Simulation summary

HSEsol gives Sr2NbRuO6 in P4/mbm a maximum local spin moment of 0.862 Bohr magnetons.

HSE03 predicts that the sodium iron oxide Na3FeO4 in Pmn21, orthorhombic has a maximum local spin moment of 2.489 Bohr magnetons.

r2SCAN meta-GGA predicts that Ca3CoGe2O8 in C2/c has a maximum local spin moment of 2.700 Bohr magnetons.

DFT (PBE) gives V11FeB8 in P2/m a maximum local spin moment of 1.480 Bohr magnetons.

PBE+U gives the cesium manganese oxide Cs6Mn2O5 in P42/mnm, tetragonal a maximum local spin moment of 4.430 Bohr magnetons.

r2SCAN meta-GGA predicts that C2CaNiO6 in R-3, rhombohedral has a maximum local spin moment of 1.720 Bohr magnetons.

revPBE predicts that a 2D slab of Cl2NiO2Sn (+0.75% uniaxial strain along a shortest lattice vector) has a maximum local spin moment of 1.565 Bohr magnetons, a strain energy of 0.345 meV/atom and a uniaxial stress (tension positive) of 0.793 N/m.

HSEsol predicts that the strontium aluminum iron oxide Sr2AlFeO6 in P4/mmm, tetragonal has a maximum local spin moment of 2.946 Bohr magnetons.

r2SCAN meta-GGA gives CrH2InO4 in Pm, monoclinic a maximum local spin moment of 2.906 Bohr magnetons.

PBEsol+U gives Mn2SeTe in P2/m (-3% uniaxial strain along [001]) a maximum local spin moment of 4.526 Bohr magnetons.

r2SCAN meta-GGA gives the lithium tin vanadium oxide LiSnVO4 in Imma, orthorhombic a maximum local spin moment of 1.840 Bohr magnetons.

r2SCAN meta-GGA gives the strontium scandium chromium oxide Sr2ScCrO5 in Ima2, orthorhombic a maximum local spin moment of 2.780 Bohr magnetons.

r2SCAN meta-GGA gives the lanthanum nickel lead oxide La3NiPbO8 in Cmcm, orthorhombic a maximum local spin moment of 1.870 Bohr magnetons.

PBE+U gives the sodium europium niobium arsenide Na5EuNbAs4 in Cc, monoclinic a maximum local spin moment of 6.740 Bohr magnetons.

DFT (PBE) predicts that the lanthanum manganese germanide La2Mn3Ge5 in Ibam, orthorhombic has a maximum local spin moment of 2.920 Bohr magnetons.

r2SCAN meta-GGA predicts that the bismuth manganese nickel oxide Bi2MnNiO6 in P21/c, monoclinic has a maximum local spin moment of 3.000 Bohr magnetons.

PBE+U gives AgCrOF3 in P21 a maximum local spin moment of 2.720 Bohr magnetons.

DFT (PBEsol) predicts that the silver chromium sulfide AgCrS2 in C2/m, monoclinic (-2.4% biaxial strain in the (001) plane) has a maximum local spin moment of 2.573 Bohr magnetons, a strain energy of 10.48 meV/atom and a mean in-plane stress (negative in compression) of -3.624 GPa. As measured, AgCrS2 (R3m) has an ordered moment of 2.66 μB (for Cr, at 1.5 K, by neutron diffraction, on a powder).

PBEsol0 gives CrVO4-type O4PV (-3.6% uniaxial strain along [100], other dimensions held) (remark: not the ground state) a maximum local spin moment of 1.528 Bohr magnetons. As measured, O4PV (Cmcm) has an ordered moment of 0.8 μB (for V, at 2 K, by neutron diffraction, on a powder).

PBE+U gives GdRh4Al2Ge4 in I-42m a maximum local spin moment of 6.900 Bohr magnetons.

DFT-LDA gives NiAs-type MnSe (+1% biaxial strain in the (0001) plane) a maximum local spin moment of 3.927 Bohr magnetons, a strain energy of 1.300 meV/atom and a mean in-plane stress (negative in compression) of 1.199 GPa.

DFT (PBE) gives FMn2P in R-3m, rhombohedral a maximum local spin moment of 3.812 Bohr magnetons.

HSE06+D3(BJ) predicts that the lanthanum holmium nitride LaHo3N4 in Pm-3m, cubic has a maximum local spin moment of 3.982 Bohr magnetons.

DFT (PBEsol) predicts that GeMnTe4Tl2 in I-42m, tetragonal (+1.2% biaxial strain in the (001) plane) has a maximum local spin moment of 3.947 Bohr magnetons, a strain energy of 0.725 meV/atom and a mean in-plane stress (negative in compression) of 0.416 GPa.